When Ge3Pb2Si [P3m1] (under biaxial strain of +3% in the (0001) plane) is calculated with PBE, the cell volume per atom is 30 Å3/atom.
When Mo3N4W [Fmm2] (+1.6% [010] uniaxial strain) is calculated with PET-MAD-S 1.6 (machine-learned potential), the cell volume per atom is 10 Å3/atom.
When AlInO3 [Imma] is calculated with SevenNet-0 (machine-learned potential), the cell volume per atom is 10 Å3/atom.
We ran PBEsol on Mn2SSe [P3m1] (remark: not the ground state) and found that its cell volume per atom is 23 Å3/atom.
We ran LDA on orthorhombic magnesium silicon nitride [Pna2_1] and found that its cell volume per atom is 10 Å3/atom.
We ran PBEsol on Ba2O6PbTi [Amm2] and found that its cell volume per atom is 15 Å3/atom.
When B2CrMo [I4_1md] is calculated with MACE-MPA-0 (machine-learned potential), the cell volume per atom is 9 Å3/atom.
We ran BLYP on TiWAl2 [P4/mmm] and found that its cell volume per atom is 16 Å3/atom.
We ran MACE-MPA-0 (machine-learned potential) on cubic double perovskite barium iron molybdenum oxide and found that its cell volume per atom is 14 Å3/atom. In experiments on it, the volume is 13.13 Å³/atom (diffraction).
When Mg2SSe [R3m] is calculated with PET-OMat-S (machine-learned potential), the cell volume per atom is 25 Å3/atom.
When Hf3Pt [P63/mmc] is calculated with SevenNet-0 (machine-learned potential), the cell volume per atom is 20 Å3/atom.
We ran rev-vdW-DF2 on Si3C2Sn [P3m1] (at 2 GPa) and found that its cell volume per atom is 14 Å3/atom.